Calculated properties

GaIn6Sb7 in R3m ((0001) biaxial strain, ε = +1.6%) was studied in PET-OMAD-S (machine-learned potential), where its energy relative to the unstrained cell equals 4.772 meV/atom and its mean in-plane stress, positive in tension equals 1.429 GPa. Within rigid-ion Morse (force field), BaTiO3 in Amm2 (remark: doubtful) is found to have a volume of 12.8 Å³/atom. Experiment gives BaTiO3 (Amm2) a volume of 12.87 Å³/atom (diffraction).